Computed values

Q: What does rev-vdW-DF2 give for NbMo3Te8 in P-6m2?
A: The calculated density is 7.564 g/cm³, the average nearest-neighbor distance is 2.750 angstrom, the lattice parameter a is 3.567 angstrom and the mean Nb-site bond distance (CN = 6) is 2.788 angstrom.

Task: estimate the PBE result for Ag5Pd3 in I4/mmm.
Answer: calculated density 10.63 g/cm³, average nearest-neighbor distance 2.862 angstrom, lattice parameter a 5.789 angstrom, c-axis length 8.004 angstrom and mean Ag-site bond distance (CN = 12) 2.873 angstrom

Q: What does PBEsol give for LaSn2TaO6 in C2/m?
A: The calculated density is 7.077 g/cm³, the average nearest-neighbor distance is 2.080 angstrom, the lattice parameter a is 9.854 angstrom, the unit-cell parameter b is 5.692 angstrom, the c-axis length is 6.527 angstrom and the conventional unit cell angle β is 123.1 deg.

Q: What does rev-vdW-DF2 give for Sb3B5N8 in Pmm2 (at 1 GPa)?
A: The calculated density is 4.467 g/cm³, the average nearest-neighbor distance is 1.602 angstrom and the mean Sb-site bond distance (CN = 3) is 2.137 angstrom.

Q: What does PBEsol give for T′-La2CuO4 in I4/mmm?
A: The calculated density is 6.865 g/cm³, the average nearest-neighbor distance is 2.194 angstrom, the lattice parameter a is 3.962 angstrom, the c-axis length is 12.49 angstrom and the mean La-site bond distance (CN = 4) is 2.353 angstrom.
In experiments on it, a = 3.778, c = 13.093 Å (tetragonal K2NiF4 type). In experiments on La2CuO4 (Cmce), the density is 7.03 g/cm³ (single crystal, annealed in N2).

Q: What does r²SCAN give for sphalerite-type CuF?
A: The calculated density is 5.002 g/cm³, the average nearest-neighbor distance is 2.072 angstrom, the lattice parameter a is 4.786 angstrom and the minimum Cu–neighbor distance d_min is 2.072 angstrom.

Task: estimate the PBE+D3(BJ) result for SbB7P8 in P-6m2.
Answer: calculated density 2.896 g/cm³, average nearest-neighbor distance 1.897 angstrom, lattice parameter a 6.664 angstrom, c-axis length 6.639 angstrom and mean Sb-site bond distance (CN = 3) 2.274 angstrom

Task: estimate the PBE+D3(BJ) result for InVP2Cl2 in Pm.
Answer: calculated density 4.071 g/cm³, average nearest-neighbor distance 2.429 angstrom, lattice parameter a 4.433 angstrom, unit-cell parameter b 3.377 angstrom, c-axis length 8.141 angstrom and conventional unit cell angle β 91.89 deg

Task: estimate the PBE result for NaCoO2 in P-3m1.
Answer: calculated density 4.797 g/cm³, average nearest-neighbor distance 2.062 angstrom, lattice parameter a 2.905 angstrom, c-axis length 5.396 angstrom and minimum Co–neighbor distance d_min 1.955 angstrom

Q: What does PBE give for Cu3Au-type MnNi3 (-2.25% biaxial strain in the (001) plane)?
A: The calculated density is 8.644 g/cm³, the average nearest-neighbor distance is 2.465 angstrom, the d_min(Ni–first shell) is 2.465 angstrom, the maximum first-shell bond length around nickel is 2.524 angstrom and the ε⊥ (normal to the (001) plane) is 2.421 %.

Task: estimate the PBEsol result for MoFeGe in P-62m (remark: not the ground state).
Answer: calculated density 9.321 g/cm³, average nearest-neighbor distance 2.435 angstrom, lattice parameter a 6.123 angstrom, c-axis length 3.695 angstrom and mean Mo-site bond distance (CN = 11) 2.740 angstrom

Task: estimate the PBE result for YVO3 in Pnma.
Answer: calculated density 5.505 g/cm³, average nearest-neighbor distance 2.056 angstrom, lattice parameter a 5.629 angstrom, unit-cell parameter b 7.637 angstrom, c-axis length 5.273 angstrom and mean V-site bond distance (CN = 6) 2.018 angstrom
Experiment gives YVO3 (Pnma) a = 5.605, b = 7.573, c = 5.277 Å (295 K, synchrotron powder diffraction, on the paper's own axes).

Task: estimate the PBEsol result for Ag3InS2 in Ibam.
Answer: calculated density 5.726 g/cm³, average nearest-neighbor distance 2.443 angstrom, lattice parameter a 7.606 angstrom, unit-cell parameter b 9.244 angstrom, c-axis length 8.291 angstrom and mean In-site bond distance (CN = 4) 2.993 angstrom

Q: What does PBEsol give for PtFe in P4/mmm?
A: The calculated density is 15.79 g/cm³, the average nearest-neighbor distance is 2.540 angstrom, the lattice parameter a is 2.797 angstrom, the c-axis length is 10.12 angstrom and the mean Pt-site bond distance (CN = 12) is 2.754 angstrom.
In experiments on PtFe (tetraferroplatinum, tetragonal, P4/mmm), the density is 15.16 g/cm³.

Task: estimate the PBEsol result for YGaO3 in R32.
Answer: calculated density 5.730 g/cm³, average nearest-neighbor distance 2.062 angstrom, lattice parameter a 5.395 angstrom, c-axis length 14.25 angstrom and mean Ga-site bond distance (CN = 6) 2.050 angstrom

Task: estimate the LDA result for Sc2O3 in R-3c.
Answer: calculated density 4.096 g/cm³, average nearest-neighbor distance 2.038 angstrom, lattice parameter a 5.265 angstrom, c-axis length 13.97 angstrom and mean Sc-site bond distance (CN = 6) 2.099 angstrom
In experiments on Sc2O3 (cubic, Ia-3), the density is 3.864 g/cm³ (298 K).

Q: What does PBE+D3(BJ) give for ordered Ge0.5Sn0.5S1.5Se0.5 in P3m1?
A: The calculated density is 4.707 g/cm³, the average nearest-neighbor distance is 2.532 angstrom, the lattice parameter a is 3.582 angstrom, the c-axis length is 11.64 angstrom and the mean Ge-site bond distance (CN = 6) is 2.470 angstrom.

Task: estimate the PBE result for Y4As3F3 in P2/m.
Answer: calculated density 4.496 g/cm³, average nearest-neighbor distance 2.388 angstrom, lattice parameter a 5.984 angstrom, unit-cell parameter b 4.356 angstrom, c-axis length 9.100 angstrom and conventional unit cell angle β 97.12 deg

Task: estimate the PBE result for ordered ScGa0.5Al0.5 in Cmmm.
Answer: calculated density 4.034 g/cm³, average nearest-neighbor distance 2.948 angstrom, lattice parameter a 6.308 angstrom, unit-cell parameter b 7.699 angstrom, c-axis length 3.163 angstrom and mean Sc-site bond distance (CN = 12) 3.019 angstrom

Q: What does PBEsol give for La3YN in Pm-3m?
A: The calculated density is 6.367 g/cm³, the average nearest-neighbor distance is 2.781 angstrom, the lattice parameter a is 5.136 angstrom and the mean Y-site bond distance (CN = 12) is 3.632 angstrom.

Q: What does r²SCAN give for HfZr3Se8 in C222?
A: The calculated density is 5.585 g/cm³, the average nearest-neighbor distance is 2.653 angstrom, the lattice parameter a is 7.527 angstrom, the unit-cell parameter b is 11.38 angstrom, the c-axis length is 7.527 angstrom and the mean Se-site bond distance (CN = 3) is 2.665 angstrom.

Task: estimate the LDA result for Pb2CGe in Pmn21.
Answer: calculated density 8.865 g/cm³, average nearest-neighbor distance 2.369 angstrom, lattice parameter a 3.974 angstrom, unit-cell parameter b 8.219 angstrom, c-axis length 5.723 angstrom and average distance from the Pb site to its first coordination shell 2.316 angstrom

Task: estimate the PBE result for Sr4HgSnS6 in P-3m1.
Answer: calculated density 4.525 g/cm³, average nearest-neighbor distance 2.962 angstrom, lattice parameter a 4.240 angstrom, c-axis length 20.32 angstrom and mean Sr-site bond distance (CN = 6) 3.007 angstrom

Q: What does PBE+D3(BJ) give for AuAlCl4 in R-3m?
A: The calculated density is 4.787 g/cm³, the average nearest-neighbor distance is 2.575 angstrom, the lattice parameter a is 3.704 angstrom, the c-axis length is 32.04 angstrom and the mean Cl-site bond distance (CN = 3) is 2.575 angstrom.

Task: estimate the PBEsol result for Na3Bi2 in C2/c.
Answer: calculated density 5.422 g/cm³, average nearest-neighbor distance 3.180 angstrom, lattice parameter a 8.468 angstrom, unit-cell parameter b 8.814 angstrom, c-axis length 8.209 angstrom and conventional unit cell angle β 103.2 deg

Task: estimate the PBEsol result for Li2VNbO6 in P4/m.
Answer: calculated density 4.080 g/cm³, average nearest-neighbor distance 1.966 angstrom, lattice parameter a 5.199 angstrom, c-axis length 3.821 angstrom and mean V-site bond distance (CN = 6) 1.877 angstrom

Q: What does PBE give for Fe3Co2 in P4/mmm?
A: The calculated density is 8.237 g/cm³, the average nearest-neighbor distance is 2.460 angstrom, the lattice parameter a is 2.840 angstrom, the c-axis length is 14.26 angstrom and the mean Co-site bond distance (CN = 12) is 2.588 angstrom.

Q: What does PBEsol give for In2Ga3AsN6 in P3m1?
A: The calculated density is 6.244 g/cm³, the average nearest-neighbor distance is 1.991 angstrom, the lattice parameter a is 3.406 angstrom, the c-axis length is 15.82 angstrom and the mean As-site bond distance (CN = 4) is 1.979 angstrom.

Task: estimate the PBEsol result for Co3Pt3Al2 in Fmmm (spins alternating (001) planes).
Answer: calculated density 13.18 g/cm³ and average nearest-neighbor distance 2.589 angstrom

Q: What does PBE give for zinc-blende CdS in F-43m (+3% biaxial strain in the (001) plane)?
A: The calculated density is 4.543 g/cm³, the average nearest-neighbor distance is 2.582 angstrom, the d_min(S–first shell) is 2.582 angstrom, the maximum first-shell bond length around sulfur is 2.582 angstrom and the ε⊥ (normal to the (001) plane) is -4.361 %.
Experiment gives unstrained CdS (cubic, F-43m) a density of 4.82 g/cm³.

Task: estimate the PBE result for S in C2/m.
Answer: calculated density 2.619 g/cm³, average nearest-neighbor distance 2.265 angstrom, lattice parameter a 7.224 angstrom, unit-cell parameter b 3.573 angstrom, c-axis length 4.856 angstrom and conventional unit cell angle β 103.3 deg
In experiments on S (rhombic α, Fddd), the density is 2.07 g/cm³ (293 K).

Task: estimate the PBE result for Sr3GaPO7 in P6_3mc.
Answer: calculated density 3.958 g/cm³, average nearest-neighbor distance 1.840 angstrom, lattice parameter a 5.817 angstrom, c-axis length 13.62 angstrom and average distance from the Sr site to its first coordination shell 2.557 angstrom